Simulation summary

Q: What does GGA-PBEsol give for Zr2Cu2Si2AsP in #99?
A: The mean atomic volume is 15.3 Å3/atom.

Q: What does SevenNet-0 (machine-learned potential) give for LiNaZnS2 in C2/c?
A: The mean atomic volume is 22.3 Å3/atom.

Task: estimate the r²SCAN result for Mg2SnTe2Se2 in P2 (at 6 GPa).
Answer: mean atomic volume 27.4 Å3/atom

Q: What does PET-OMAD-S (machine-learned potential) give for SnGeSeTe in #160 (+1.5% equibiaxial strain in (0001))?
A: The mean atomic volume is 26.7 Å3/atom.

Q: What does r2SCAN+D3(BJ) give for AlTe in #160 (1.5 GPa)?
A: The mean atomic volume is 29.6 Å3/atom.

Task: estimate the HSE result for YLuZnIn in #119.
Answer: mean atomic volume 24.2 Å3/atom

Task: estimate the SevenNet-l3i5 (machine-learned potential) result for Sr2AgO2Br in #166.
Answer: mean atomic volume 23.8 Å3/atom

Q: What does MS-PBEl give for Ca4BiSe2I in #139?
A: The mean atomic volume is 31.4 Å3/atom.

Task: estimate the LDA result for ZrRuTe in F-43m (+1.6% uniaxial strain along [111]).
Answer: mean atomic volume 20.1 Å3/atom

Q: What does GGA-PBEsol give for TaWN2 in #36?
A: The mean atomic volume is 10.4 Å3/atom.

When Ni3Sn (Fm-3m) is measured, the volume is 13.37 Å³/atom (diffraction).
Q: What does HISS+SOC give for Ni3Sn in I4/mmm?
A: The mean atomic volume is 12.3 Å3/atom.

Q: What does MACE-MPA-0 (machine-learned potential) give for Nb2P3 in #187?
A: The mean atomic volume is 16.4 Å3/atom.

Q: What does SCAN+rVV10 give for HfSe2 in #166 (-3% equibiaxial strain in (0001))?
A: The mean atomic volume is 24.6 Å3/atom.

Task: estimate the PET-OMat-S (machine-learned potential) result for SrGe2Se3 in #164.
Answer: mean atomic volume 25.7 Å3/atom

Q: What does r²SCAN give for Sc2CuPd in #225?
A: The mean atomic volume is 17.5 Å3/atom.

Q: What does SG4 give for Cr3Si-type Ta3Pt?
A: The mean atomic volume is 17.0 Å3/atom.